DFT results

Formula; Space group; System; Method; Remark; Result; lab value
tetragonal NbPdGe; I4mm; -; r²SCAN+SOC; -; "density of states within about 0.2 eV of the Fermi level 0.657 states/eV per atom; mean Fermi velocity 3.519 10⁵ m/s"; -
tetragonal La2Sc2Ge2N; I4/mmm; -; MS-PBEl; -; density of states within about 0.2 eV of the Fermi level 0.777 states/eV per atom; -
tetragonal Ti2Pd2Zn2InAl; P-4m2; -; BEEF-vdW; -; density of states within about 0.2 eV of the Fermi level 0.532 states/eV per atom; -
cubic ScHfRuNi; F-43m; -; HISS+SOC; -; "density of states within about 0.2 eV of the Fermi level 0.553 states/eV per atom; mean Fermi velocity 5.314 10⁵ m/s"; -
TiTaNbIr; F-43m; -1.5% biaxial strain in the (001) plane, other dimensions held; HSE06; -; "density of states within about 0.2 eV of the Fermi level 0.618 states/eV per atom; mean Fermi velocity 4.349 10⁵ m/s; energy relative to the unstrained cell 12.85 meV/atom; mean in-plane stress, positive in tension -8.825 GPa"; -
hexagonal SrSn5; P6/mmm; -; rev-vdW-DF2; -; density of states within about 0.2 eV of the Fermi level 0.469 states/eV per atom; -
tetragonal TaGeSi; I4mm; -; WC; -; "density of states within about 0.2 eV of the Fermi level 0.280 states/eV per atom; mean Fermi velocity 7.693 10⁵ m/s"; -
NbVFe; Imma; -; revTPSS; -; density of states within about 0.2 eV of the Fermi level 1.242 states/eV per atom; -
tetragonal LaSnN; P4/nmm; -; PBEsol; -; "density of states within about 0.2 eV of the Fermi level 0.878 states/eV per atom; elastic constant C11 51.76 GPa; elastic constant C12 52.94 GPa; elastic constant C13 18.61 GPa; elastic constant C33 46.20 GPa; elastic constant C44 4.03 GPa"; -
hexagonal Ti6AuTe2; P-62m; -; SG4; doubtful: the average over energy may be far from the value at the Fermi level itself, and can even change the other way; density of states within about 0.2 eV of the Fermi level 0.840 states/eV per atom; -
orthorhombic Gd2Ni2Si5Ge; Amm2; -; optB88-vdW+U; -; "density of states within about 0.2 eV of the Fermi level 0.280 states/eV per atom; spin polarisation near the Fermi level 9.02 %; largest spin moment on one atom 6.889 μB"; -
Y3Ru2In; P4/mmm; -2% biaxial strain in the (110) plane; HSE06; -; "density of states within about 0.2 eV of the Fermi level 0.396 states/eV per atom; energy relative to the unstrained cell 8.273 meV/atom; mean in-plane stress, positive in tension -3.302 GPa"; -
rhombohedral Nb2AuC; R-3m; (10-10) in-plane biaxial strain of +1%; r2SCAN; -; "density of states within about 0.2 eV of the Fermi level 0.494 states/eV per atom; mean Fermi velocity 4.868 10⁵ m/s; energy relative to the unstrained cell 3.086 meV/atom; mean in-plane stress, positive in tension 3.421 GPa"; -
orthorhombic Ti2PtAl3; Cmmm; -; LDA; -; density of states within about 0.2 eV of the Fermi level 0.676 states/eV per atom; -
MnCu2Sb; Fm-3m; -; PBEsol; -; "density of states within about 0.2 eV of the Fermi level 0.463 states/eV per atom; mean Fermi velocity 4.487 10⁵ m/s; spin polarisation near the Fermi level -38.39 %; largest spin moment on one atom 3.657 μB"; -
tetragonal FePt2Ni; P4/mmm; -1.5% axial strain in the [001] direction; PBEsol; -; "density of states within about 0.2 eV of the Fermi level 0.880 states/eV per atom; mean Fermi velocity 3.261 10⁵ m/s; spin polarisation near the Fermi level -55.11 %; largest spin moment on one atom 3.162 μB; energy relative to the unstrained cell 1.798 meV/atom; uniaxial stress, positive in tension -2.833 GPa"; -
cubic ZrN; -; -; WC; -; "density of states within about 0.2 eV of the Fermi level 0.334 states/eV per atom; mean Fermi velocity 10.17 10⁵ m/s"; -
tetragonal TaRu5Si4; P4/mmm; -; r2SCAN; doubtful; density of states within about 0.2 eV of the Fermi level 0.304 states/eV per atom; -
tetragonal MgSc2Ti; P4/mmm; -; r2SCAN; -; "density of states within about 0.2 eV of the Fermi level 0.861 states/eV per atom; mean Fermi velocity 2.266 10⁵ m/s"; -
C54-TiSi2; -; +1.2% axial strain in the [001] direction; LDA; -; density of states within about 0.2 eV of the Fermi level 0.387 states/eV per atom; -
cubic CrFe4Co; F-43m; -; r²SCAN+rVV10; -; "density of states within about 0.2 eV of the Fermi level 0.929 states/eV per atom; spin polarisation near the Fermi level 82.72 %; largest spin moment on one atom 2.939 μB"; -
tetragonal LaPtSi3; I4mm; -; N12; -; density of states within about 0.2 eV of the Fermi level 0.315 states/eV per atom; -
L12 TiPt3; -; pressurized to 4 GPa; MS-PBEl; -; "density of states within about 0.2 eV of the Fermi level 0.330 states/eV per atom; mean Fermi velocity 3.086 10⁵ m/s"; -
α-Ti; P63/mmc; +1% biaxial strain in the (10-10) plane; r2SCAN; -; "density of states within about 0.2 eV of the Fermi level 0.960 states/eV per atom; mean Fermi velocity 3.032 10⁵ m/s; Drude plasma energy (mean over directions) 3.835 eV; resistivity times mean free path, ρλ (mean over directions) 12.15 10⁻¹⁶ Ω m²; energy relative to the unstrained cell 2.240 meV/atom; mean in-plane stress, positive in tension 1.968 GPa"; unstrained Ti (P63/mmc): plasma energy = 2.52 eV (Drude fit by eye to infrared optical constants)
ZnCuSi; F-43m; -; optB88-vdW; -; "density of states within about 0.2 eV of the Fermi level 0.301 states/eV per atom; mean Fermi velocity 10.60 10⁵ m/s"; -
rhombohedral VSn2S3Se3; R3; (0001) in-plane biaxial strain of +2.4%; MS-PBEl; -; density of states within about 0.2 eV of the Fermi level 0.284 states/eV per atom; -
trigonal B3N2As; P3m1; -; PBEsol; -; "density of states within about 0.2 eV of the Fermi level 0.104 states/eV per atom; Drude plasma energy (mean over directions) 4.540 eV; Drude plasma energy (in the basal plane) 4.902 eV; Drude plasma energy (along c) 3.711 eV; resistivity times mean free path, ρλ (mean over directions) 19.34 10⁻¹⁶ Ω m²; resistivity times mean free path, ρλ (in the basal plane) 17.15 10⁻¹⁶ Ω m²"; -
NaRhF6; R-3; -; PBEsol; -; "density of states within about 0.2 eV of the Fermi level 0.918 states/eV per atom; spin polarisation near the Fermi level -100 %; largest spin moment on one atom 1.033 μB"; -
orthorhombic Sc2GaP; Cmcm; -; rVV10; -; density of states within about 0.2 eV of the Fermi level 0.549 states/eV per atom; -
ZrRuZn; P-62m; -; revTPSS; -; density of states within about 0.2 eV of the Fermi level 0.686 states/eV per atom; -
TiV2Mo; Fm-3m; -; HSE06; -; "density of states within about 0.2 eV of the Fermi level 1.405 states/eV per atom; mean Fermi velocity 4.379 10⁵ m/s"; -
trigonal LaYCu2Ga2; P-3m1; -; r²SCAN+D3(BJ)+SOC; -; density of states within about 0.2 eV of the Fermi level 0.658 states/eV per atom; -